Computed values

The (100) surface of θ-Al2O3 (C2/m) (22.9 Å film) was studied in HSE06@PBE, where its ionization potential equals 8.14 eV.
A neutral Ta-on-W antisite in TaWN2 (Imm2) (32-atom cell, from the pure elements) was studied in DFT-r2SCAN, where its formation enthalpy equals -2.33 eV.
As substituting for Te in antifluorite Li2Te (Fm-3m) (25% As) was studied in DFT-PBEsol (remark: doubtful: the moment doesn't fit the electron count, so bands are partly filled on this k-mesh), where its total spin magnetic moment of the cell equals 0.531 Bohr magnetons and its maximum site-projected spin moment equals 0.135 Bohr magnetons.
A neutral missing Sn atom (site 1 of 3) in PbSnSe2 (P1) (24-atom supercell, elemental reference states) was studied in DFT-PBE (remark: doubtful: it includes the strain energy of another functional's geometry), where its formation enthalpy equals 0.94 eV.
Within DFT-PBE, a (10-10)-oriented film of ZnO (zinc oxide) (thickness ~14 Å, Ni replacing the outermost Zn atoms) is found to have an electron affinity (EA) of 5.37 eV.
A neutral missing Sb atom (site 2 of 7) in Ga4Al3Sb7 (Cm) (42-atom supercell, elemental reference states) was studied in DFT-PBEsol (remark: doubtful), where its formation enthalpy equals 2.87 eV.
A free-standing 2D crystal of Janus SnSSe (number of layers: 4) was studied in r²SCAN+rVV10, where its energy of cleavage equals 0.29 J/m².
Within DFT-PBEsol, Sc3GaO6 (R3) is found to have a mass density of 4.235 g/cm^3, an average nearest-neighbor distance of 1.992 Å, a cell length a of 5.269 Å, a unit-cell edge length c of 14.71 Å, an average distance from Ga to its 3 nearest neighbors of 1.920 Å and an average distance from Sc to its 3 nearest neighbors of 2.067 Å.
Within DFT-PBE, a N atom occupying an O lattice site (next to 4 La) in pyrochlore lanthanum hafnate (1 out of 28) is found to have a cell length a of 10.84 Å, a ⟨d_NN⟩ (dopant site, 4-fold coordination) of 2.357 Å and a ΔV/V (per-atom volumes) of 0.277 %.
The (110) surface plane of TaAs (tantalum arsenide) (I4_1md) (6.1 Å thick layer) was studied in DFT-HSE06, where its calculated minimum direct energy gap equals 0.181 eV.
A F atom occupying an O lattice site (next to 1 W) in ordered W0.5Mo0.5O3 (P4mm) (1 out of 24) was studied in DFT-PBEsol, where its cell length a equals 5.314 Å, its unit-cell edge length c equals 3.950 Å, its mean dopant–nearest-neighbour distance equals 1.995 Å and its ΔV/V (per-atom volumes) equals 0.042 %.
Within rev-vdW-DF2, a free-standing 2D crystal of ZnGeCl6 (C2) (1-layer) is found to have an ionization potential of 7.84 eV.
Within WC, φ-AgIn2 (I4/mcm) is found to have a calculated bandgap of 0.00 eV. Experimentally, it has a band gap of 0 eV (C16, a metal, no gap).
Within PBE+D3(BJ), a sheet of Bi2Sb2Se3S3 (Cm) (1 layer) (remark: doubtful) is found to have an electron affinity (EA) of 5.10 eV.
Within PET-OMAD-S (machine-learned potential), Cs4SnPbCl12 (P4/mmm) is found to have a polycrystalline transverse sound velocity of 1.267 km/s and a Θ_D (elastic) of 133.0 K.
Within rSCAN, a neutral missing As atom (site 2 of 2) in CoAs2 (cobalt diarsenide) (P-1) (supercell size: 36 atoms) is found to have a total spin magnetic moment of the cell of 1 Bohr magnetons and a maximum site-projected spin moment of 0.620 Bohr magnetons.
Within DFT-r2SCAN, the (11-20) surface plane of trigonal strontium digermanide (4.1 Å thick layer) is found to have an ionization potential of 3.68 eV.
TiTaAl4 (Amm2) was studied in DFT-r2SCAN, where its density of electronic states g(E) within roughly 0.2 eV on either side of the Fermi level equals 0.369 states/eV per atom.
Within DFT (LDA), the (100) surface plane of ThOSe (thorium oxyselenide) (P4/nmm) (8.0 Å thick layer) is found to have a calculated bandgap of 1.70 eV. In the lab, bulk ThOSe (P4/nmm) shows a band gap of 1.65 eV (single crystal, single-crystal optical absorption).
A sheet of CdGeBr6 was studied in optB88-vdW, where its ionization potential equals 6.98 eV.
The (001) surface plane of Fe4Co (I4/mmm) (21.1 Å thick layer) was studied in r²SCAN+rVV10, where its density of electronic states g(E) within roughly 0.2 eV on either side of the Fermi level equals 0.584 states/eV per atom, its spin polarization near E_F equals -56.22 % and its maximum site-projected spin moment equals 3.103 Bohr magnetons.
Within DFT-PBE, Pd (palladium) is found to have a cell length a of 3.941 Å, a mass density of 11.54 g/cm^3, an average nearest-neighbor distance of 2.787 Å and a closest atom–atom distance of 2.787 Å. As measured, Pd (Fm-3m) has a = 3.891 Å and a density of 12.02 g/cm³ (wrought metal).
The (11-20) surface plane of GaInAsSb (R3m) (4.3 Å thick layer) was studied in DFT-PBE, where its electron affinity (EA) equals 3.60 eV.
Mo substituting for Ta in Ba2RuTaO6 (Fm-3m) (1 in 4) was studied in revTPSS (remark: doubtful: it includes the strain energy of another functional's geometry), where its substitutional energy equals 3.00 eV.